Q: What does MACE-MPA-0 (machine-learned potential) give for FeMg₂B₆ (C2/m, #12)?
A: The volume is 8.8 Å^3/atom.

Q: What does PBE+D4 give for aluminium selenide (Al₂Se₃) (R3, #146) ((0001) in-plane biaxial strain of +1.5%)?
A: The electron effective mass m* is 0.18 m0.

Q: What does SevenNet-l3i5 (machine-learned potential) give for VScLiS₄ (P2/m, #10)?
A: The formation energy from the elements is -1.27 eV/atom.

Q: What does DFT (LDA) give for Ba2ZrTiO6 (Amm2) (-1% uniaxial strain along [100])?
A: The electron effective mass m* is 0.70 m0.

Q: What does DFT (LDA) give for titanium monosilicide (TiSi) (Cmmm, #65)?
A: The density of states within about 0.2 eV of the Fermi energy is 0.551 states/eV per atom.

Q: What does DFT-HSE06 give for a sheet of ZrSn3S8?
A: The theoretical energy gap is 1.63 eV.

Task: estimate the revPBE+D3(BJ) result for Li2ClBr (P3m1) (+1% biaxial strain in the (0001) plane) (remark: without LO-TO splitting).
Answer: highest-frequency Γ mode without LO–TO splitting 384 cm^-1

Task: estimate the HSE06@PBE result for AlGa₂P₃ (I4̄m2, #119).
Answer: theoretical lowest direct band-gap energy E_dir 2.517 eV

Q: What does GFN1-xTB (tight binding) give for TiSi₃C₄ (P4̄m2, #115) (+2.4% [001] uniaxial strain, lateral dimensions fixed)?
A: The E_strain is 5.125 meV per atom and the stress along the uniaxial loading direction (positive for tension) is 5.958 GPa.

Q: What does DFT-PBE give for LiAgGa2Si2 (P-3m1) (at 1.5 GPa)?
A: The D_calc is 4.969 g/cm³, the longest Ga bond length in the first coordination shell is 2.745 Å and the ΔV/V is -3.304 %.

Task: estimate the PET-OMat-S (machine-learned potential) result for Hf2Zr3Al (R32) (remark: without LO-TO splitting).
Answer: highest-frequency Γ mode without LO–TO splitting 292 cm^-1

Q: What does DFT-PBE give for TaZrGe₂ (Immm, #71)?
A: The volume is 18.2 Å^3/atom.

Task: estimate the rVV10 result for AgAuTcCl6 (R3).
Answer: volume 22.8 Å^3/atom

Task: estimate the DFT-PBE result for GeSi₉C₂ (P3m1, #156) (under biaxial strain of +2.25% in the (0001) plane, other dimensions fixed).
Answer: density of states within about 0.4 eV of the Fermi energy 0.078 states/eV per atom, E_strain 10.60 meV per atom and mean in-plane normal stress in the tension-positive convention 4.275 GPa

Task: estimate the DFT-PBE result for tantala (Ta₂O₅) (Cmmm, #65) (under uniaxial strain of -2.4% in the [001] direction).
Answer: lowest Γ-point phonon frequency excluding acoustic modes (imaginary reported as negative) -142.2 cm^-1 and mean high-frequency relative permittivity 5.322
When unstrained Ta2O5 (phase not stated) is measured, the electronic permittivity is 4.84 (from refractive index squared).

Q: What does DFT (LDA) give for fluorite hafnia?
A: The volume is 10.4 Å^3/atom.
Experiment gives it a volume of 11.15 Å³/atom (diffraction).